DFT results

Calculations on W2MoIrO8 (Cmm2, orthorhombic) with PW91 yield a ΔEf of -1.80 eV/atom. Calculations on a sheet of HfSnS2Te2 (+3% uniaxial strain in its plane, at right angles to a shortest lattice vector) with DFT-PBE yield a density of states within about 0.2 eV of the Fermi energy of 0.256 states/eV per atom. Calculations on Pb2B2O5 (P-1, triclinic) with HSE06@PBE yield a calculated smallest valence-to-conduction band gap at the same k-point of 3.992 eV. With DFT-PBEsol, we obtain for GeSi11 (Cm, monoclinic) (in the SnSi11 lattice) a calculated smallest valence-to-conduction band gap at the same k-point of 0.623 eV. With rVV10, we obtain for CSi2O6 (C2, monoclinic) a ΔEf of -2.22 eV/atom. With DFT-PBEsol, we obtain for CoTi (Pm-3m, cubic) (in the CoGa lattice) a magnetic moment of 0.00 Bohr magnetons per atom. With rSCAN, we obtain for AlNbC2 (P-6m2, hexagonal) a density of states within about 0.2 eV of the Fermi energy of 0.246 states/eV per atom and a mean carrier speed at the Fermi energy of 4.470 10⁵ m/s. With PBE+U, we obtain for Li2MnCu2O4 (Cmcm) a highest spin moment of any atom of 3.990 μ_B. With PBE+U, we obtain for Li2VNbO6 (R-3, rhombohedral) a calculated smallest valence-to-conduction band gap at the same k-point of 1.645 eV. Calculations on niobium phosphide (NbP) (I4_1md, tetragonal) (ε_biax = -3% in the (110) plane, all other strains zero) with DFT-PBEsol yield a calculated Eg of 0.00 eV. Experiment gives unstrained NbP (I41md) a band gap of 0 eV (a metal, no gap). Calculations on lead sulfide (PbS) (P6_3/mmc, hexagonal) (starting from the NiAs-type structure) with rev-vdW-DF2 yield a Debye temperature derived from elastic moduli of 207.2 K. As measured, PbS (Fm-3m) has a Debye temperature of 228 K. Calculations on MoReS4 (P-6m2, hexagonal) with DFT (LDA) yield a density of states within about 0.2 eV of the Fermi energy of 0.563 states/eV per atom. Calculations on RuPdZnPb (P4mm) (+1.6% biaxial strain in the (001) plane) with DFT-PBEsol yield a density of states within about 0.2 eV of the Fermi energy of 0.448 states/eV per atom, a mean carrier speed at the Fermi energy of 4.644 10⁵ m/s, a ΔE vs. the undeformed cell of 5.459 meV atom⁻¹ and an average in-plane stress (tensile positive) of 3.322 GPa. Calculations on ordered In0.5Ga0.25Al0.25N (P3m1, trigonal) ((0001) biaxial strain, ε = +0.5%) with DFT-PBEsol yield a strain component in the direction normal to (0001) of -0.320 %. With DFT-PBEsol, we obtain for PtBi (P63/mmc) (on the lattice of PtSb) a mean NN distance of 2.749 Å and an average Bi-site bond length (6 nearest neighbors) of 2.769 Å. With DFT-PBEsol, we obtain for MgCuP (Pnma, orthorhombic) ((100) biaxial strain, ε = +2%) a ΔE vs. the undeformed cell of 7.512 meV atom⁻¹ and an average in-plane stress (tensile positive) of 4.199 GPa.